crystal, space group, case, theory, remark, result, experiment
Sb2Te3, R-3m, "2D form, N = 3 layers", r²SCAN+D3(BJ), -, computed bandgap energy 0.32 eV, bulk Sb2Te3 (R-3m): band gap 0.3 eV (300 K)
FeNi3(100) surface, I4/mmm, 5.3 Å thick, DFT (PBE), -, γ_surf 2.30 J m⁻², -
AlNbO4, Pnc2, "(010) surface, 4.6 Å film", DFT (PBEsol), -, γ_surf 1.20 J m⁻², -
InN, -, "(10-10)-oriented film, ≈12-Å-thick layer", PBE0@PBE, -, CBM depth below vacuum 4.92 eV, -
B27-BTi(001) surface, -, 9.0 Å thick, rev-vdW-DF2, -, computed bandgap energy 0.00 eV, "bulk BTi (Pnma): band gap 0 eV (a metal, no gap)"
KNaTe(001) surface, Pnma, 9.4 Å thick, DFT (PBE), -, average nearest-neighbor distance 3.177 Å; z_max − z_min of the slab's atomic positions 7.978 Å; shortest interatomic distance 3.018 Å, -
CoFe, Cmmm, -, DFT (PBE), -, average DOS within approximately ±0.2 eV of the Fermi level 0.854 states/eV per atom; average vF 3.737 10⁵ m/s; spin polarisation in the vicinity of the Fermi level -59.88 %; max. atomic spin moment ms 2.570 μB, "Fe0.5Co0.5 (alloy): ordered moment 2.9 μB (for Fe, neutron diffraction)"
Si2Sr(11-20) surface, R-3m, 9.7 Å thick, r²SCAN+D3(BJ), -, work function φ 3.21 eV, -
ordered Sc0.75Ga0.25N, C2/m, -, DFT (r2SCAN), -, hole effective mass (harmonic mean over directions) 0.468 m_e, -
Hf5N6Zr, P2/m, "arsenic-on-nitrogen substitution (site 2 of 4), 1 in every 12 substituted", DFT (PBEsol), -, energy of substitution 5.29 eV, -
Mg3STe2, P3m1, -, HSE06@PBE, -, computed bandgap energy 2.46 eV, -
ZrTaAlC, P-3m1, "neutral Zr vacancy, 32-atom cell", DFT (PBEsol), -, average DOS within approximately ±0.4 eV of the Fermi level 0.477 states/eV per atom, -
Mg2O8Ti3(100) surface, C2/m, 4.9 Å thick, DFT (PBEsol), -, CBM depth below vacuum 2.64 eV, -
ordered Si0.5Ge0.5O2, P21, -, SevenNet-0 (machine-learned potential), -, enthalpy of formation -2.23 eV/atom, -
1T-PtSe2, P-3m1, "2D form, N = 3 layers", DFT (r2SCAN), -, total DOS at the Fermi energy 0.106 states/eV per atom, -
InS, P-6m2, -, PET-MAD-S 1.6+D3(BJ) (machine-learned potential), -, average volume per atom 26.2 Å3/atom, InS (Pnnm): volume 23.29 Å³/atom (diffraction)
PdPtSi2, Pmc21, -, DFT (PBE), -, lowest optical-branch frequency at the BZ center (negative for an imaginary mode) 46.89 cm-1, -
NaTh3, Pm-3m, "potassium-on-sodium substitution, 1 in every 8 substituted", r²SCAN+SOC, doubtful: it includes the strain energy of another functional's geometry, energy of substitution 1.26 eV, -
TlAuP2, R3m, "neutral Au vacancy, 28-atom cell, from the pure elements", PET-MAD-S 1.6 (machine-learned potential), -, formation energy -1.09 eV, -
Ni2ZnGa, P4/mmm, "(110) surface, 6.1 Å film", DFT (r2SCAN), doubtful: it includes the strain energy of another functional's geometry, γ_surf 1.43 J m⁻², -
Co4Cu5Ni3, Pmm2, -, PET-OMat-S (machine-learned potential), -, K0 177 GPa, -
B2Hf, Cmmm, -, DFT (r2SCAN), -, average DOS within approximately ±0.4 eV of the Fermi level 0.087 states/eV per atom, -
trigonal Te(0001) surface, P3121, 6.0 Å thick, DFT (LDA), -, γ_surf 0.30 J m⁻², -
Cd2Mg3Te6Zn(010) surface, Cm, 20.4 Å thick, PBEsol+D3, doubtful: it includes the strain energy of another functional's geometry, γ_surf 0.48 J m⁻², -